Computed values

Sr4InBi in P4mm; DFT (r2SCAN); computed band gap: 0.00 eV
HfVSe4 in C2/m, #12, sheet, 2-layer stack; PBE+D3(BJ); computed band gap: 0.00 eV
Ni8Ag2Cu2SnSb3 in I4/mmm, #139; DFT-PBEsol; computed band gap: 0.00 eV
RbCl in Pm-3m; GW (G0W0 from PBE); computed band gap: 7.71 eV [experiment: RbCl (rock salt, Fm-3m): band gap 8.5 eV (mostly low-temperature values)]
rhombohedral graphite (C) in R-3m, sheet, 3 layers; MS2; computed band gap: 0.00 eV [experiment: C (graphene): band gap 0.0 eV (monolayer, large-area graphene, zero-gap)]
Pb2SSe in P4/mmm; SCAN; computed band gap: 0.38 eV [experiment: PbS0.5Se0.5 (alloy, Fm-3m): band gap 0.33 eV (300 K)]
Ta3Ge4Si2 in C2, #5, (001) surface plane, 20.0 Å thick; optB86b-vdW; computed band gap: 0.00 eV
3C-SiC in F-43m, #216; HSE06@PBE; computed band gap: 2.28 eV [experiment: band gap 2.2 eV (β (cubic, diamond-type))]
SnO2 in P3221, #154, (0001) surface plane, 8.3 Å thick; hybrid DFT (HSE06); computed band gap: 3.35 eV [experiment: bulk SnO2 (rutile, P42/mnm): band gap 3.7 eV (0 K)]
In2Sb2Te3Se3, sheet; hybrid DFT (HSE06); computed band gap: 0.69 eV
Cd5S4Se in Imm2, #44; DFT (LDA); computed band gap: 0.58 eV
Hf2Au in I4/mmm, #139, (001) surface plane, 11.5 Å thick; DFT (r2SCAN); computed band gap: 0.00 eV
stishovite (SiO2), (100) surface plane, 12.7 Å thick; r2SCAN+D3(BJ); computed band gap: 5.35 eV [experiment: bulk SiO2 (P42/mnm): optical gap 8.75 eV (single crystal, 290 K, optical absorption threshold)]
Ge4SnSiN8 in R3m, #160; rVV10; computed band gap: 1.02 eV
ZrGeO4 in I-4m2, #119; hybrid DFT (HSE06); computed band gap: 4.80 eV
Bi3SbSeTe5 in Cm, #8; HSE06@PBE; computed band gap: 0.88 eV